Calculated properties

[r2SCAN+rVV10] YBi2Se4Cl (space group C2/m): formation energy = -1.1 eV per atom
[r2SCAN+rVV10] Cs2InBiH2 (space group Imm2): formation energy = -0.4 eV per atom
[r2SCAN+rVV10] In2Po (space group P-3m1): formation energy = -0.2 eV per atom
[DFT-HSE06] PON (phosphorus oxynitride) (space group Pna21): formation energy = -1.2 eV per atom [measured: PON (alloy, I-42d): formation enthalpy -371.7 kJ/mol, or -1.284 eV/atom (298 K, high-temperature solution calorimetry in sodium molybdate melt)]
[optB86b-vdW] K2CaI2F2 (space group I4/mmm): formation energy = -2.5 eV per atom
[r2SCAN+rVV10] Na5O2Cl (space group Cmmm): formation energy = -1.5 eV per atom
[optB88-vdW] WMo2Te6 (space group P-6m2): formation energy = -0.1 eV per atom
[r2SCAN+D4] TaSeS (space group P3m1): formation energy = -1.1 eV per atom
[HSE06+D3] CaCdSbBr (space group P-3m1): formation energy = -1.2 eV per atom
[DFT-r2SCAN] TmIr3B2 (space group P6/mmm): formation energy = -0.8 eV per atom
[DFT-r2SCAN] YAs2P3 (space group P21/m): formation energy = -0.5 eV per atom
[r2SCAN+rVV10] RbTlIn3Br5 (space group P1): formation energy = -1.0 eV per atom
[r2SCAN+rVV10] Ba2ScPaO6 (space group Fm-3m): formation energy = -3.7 eV per atom
[DFT-PBEsol] W(PO4)N (space group Cmc21): formation energy = -1.8 eV per atom
[DFT-r2SCAN] Na3Li5Si2O8 (space group Cc): formation energy = -2.5 eV per atom
[DFT-HSE06] PbSeO3 (space group P21/m): formation energy = -1.0 eV per atom [measured: formation enthalpy -127.3 kcal/mol (298 K)]
[DFT-r2SCAN] TaMoH3 (space group P4/nmm): formation energy = 0.0 eV per atom
[DFT-r2SCAN] LiCaCl3 (space group R3c): formation energy = -2.5 eV per atom
[DFT-r2SCAN] CaCu2S2 (space group P-3m1): formation energy = -1.1 eV per atom
[DFT-PBEsol] YAc3Sb2 (space group P-4m2): formation energy = -0.8 eV per atom
[r2SCAN+rVV10] Lu2CBr2 (space group R-3m): formation energy = -1.6 eV per atom
[rev-vdW-DF2] Ba2Pb (space group P42/mnm): formation energy = -0.3 eV per atom [measured: Ba2Pb (Pnma): formation enthalpy -201 kJ/mol, or -0.694 eV/atom]
[r2SCAN+rVV10] CoSc7Cl12 (space group R-3): formation energy = -2.1 eV per atom
[DFT-r2SCAN] La7Al (space group P-6m2): formation energy = -0.1 eV per atom
[DFT-PBEsol] Zr6MoSb2 (space group P-62m): formation energy = -0.5 eV per atom
[DFT-HSE06] LiHfON (space group P4/mmm): formation energy = -2.2 eV per atom
[DFT-r2SCAN] Hf3NiH4 (space group P4/mmm): formation energy = -0.5 eV per atom
[DFT-r2SCAN] La3Ir4Ge13 (space group Pm-3n): formation energy = -0.5 eV per atom
[r2SCAN+rVV10] Ruddlesden–Popper Sr3Zr2O7 (space group Cmc21): formation energy = -3.5 eV per atom
[DFT-r2SCAN] CsBe2(BO3)F2 (space group R32): formation energy = -3.0 eV per atom
[r2SCAN+rVV10] SnP2Se6 (space group Fdd2): formation energy = -0.2 eV per atom
[DFT-PBEsol] BaHg2Sn2 (space group I4/mmm): formation energy = -0.5 eV per atom